Simulation summary

Formula & Space group & System & Theory & Remark & Result & experiment \\
\hline
monoclinic Pb4FeSb6S14 & P2_1/c & - & revPBE & it relaxed far from the starting structure & lattice constant a 4.082 Å; lattice constant b 20.720 Å; lattice constant c 16.687 Å; cell angle β 92.50 degrees & - \\
cubic intermetallic GdRh & Pm-3m & - & r2SCAN+D3 & - & spin moment of Gd 7.08 μB; spin moment of Rh 0.33 μB & - \\
perovskite KZnF3 & Pm-3m & - & optB88-vdW & - & bulk modulus 78 GPa & bulk modulus 79.97 GPa (cubic perovskite, 295 K, adiabatic, from single-crystal elastic constants, ultrasonic pulse) \\
benitoite-type BaTiSi3O9 & - & - & RPBE & - & formation energy -2.78 eV/atom & - \\
ScAlO3 perovskite & Pnma & - & r2SCAN0 & - & bulk modulus 243 GPa & bulk modulus 218 GPa (orthorhombic perovskite, 298 K) \\
alpha-GeS & - & - & r2SCAN+D4 & - & computed least direct gap 1.32 eV & smallest direct gap 1.59 eV (single crystal, 295 K, photoreflectance) \\
MgBr2 & P-3m1 & on the r2SCAN+rVV10 structure & RPA & - & formation energy -1.79 eV/atom & formation enthalpy -519 kJ/mol (298 K) \\
V2CAs MAX phase & - & - & PBE+D3 & - & net magnetic moment 0.00 μB/atom & - \\